Calculated properties

NiAs-type PbPt
functional: r2SCAN, corrected for spin-orbit coupling
enthalpy of formation: -0.23 eV/atom
measured: formation enthalpy = -69.39 kJ/mol, or -0.3596 eV/atom (high-temperature direct synthesis calorimetry)

AlB2-type UB2
functional: rVV10
enthalpy of formation: -0.58 eV/atom
measured: formation enthalpy = -161.5 kJ/mol, or -0.5579 eV/atom (298 K)

1T-VCl2
functional: LDA
enthalpy of formation: -1.31 eV/atom
measured: formation enthalpy = -452 kJ/mol (298 K)

orthorhombic NbAgO3 in Pbcm, no. 57
functional: r²SCAN
enthalpy of formation: -2.09 eV/atom

α-Mn3O4
functional: GGA-PBE
enthalpy of formation: -1.61 eV/atom
measured: formation enthalpy = -1387.8 kJ/mol (298 K)

Ca12Al14O33 in I-4
functional: r²SCAN
enthalpy of formation: -3.29 eV/atom
measured: Ca12Al14O33 (I-43d): formation enthalpy = -3.4104 eV/atom (298 K)

SnAg2BaS4 in I222, no. 23
functional: r2SCAN0
enthalpy of formation: -1.01 eV/atom

WNa3O4Cl in P4/nmm, no. 129
functional: GGA-PBE
enthalpy of formation: -2.11 eV/atom

witherite (BaCO3)
functional: HSE06
enthalpy of formation: -2.37 eV/atom
measured: formation enthalpy = -1219 kJ/mol (witherite, 298 K)

FeO in Fm-3m
functional: LAK
enthalpy of formation: -1.33 eV/atom
measured: formation enthalpy = -1.41 eV/atom

Ag2Sc in I4/mmm, no. 139
functional: PET-OMATPES (a learned potential that was trained on r2SCAN), at its own relaxed structure and not DFT's
enthalpy of formation: -0.29 eV/atom

beta-UO3 in P21
functional: vdW-DF2
enthalpy of formation: -3.37 eV/atom
measured: formation enthalpy = -1220 kJ/mol, or -3.161 eV/atom (β)

chalcopyrite AlCuTe2
functional: GGA-PBE
enthalpy of formation: -0.34 eV/atom

L12 Cu3Pd
functional: HSE06
enthalpy of formation: -0.15 eV/atom

paramelaconite (Cu4O3)
functional: r2SCAN+rVV10
enthalpy of formation: -0.66 eV/atom

chalcopyrite ZnGeAs2
functional: BLYP
enthalpy of formation: -0.18 eV/atom
measured: formation enthalpy = -73.2 kJ/mol, or -0.19 eV/atom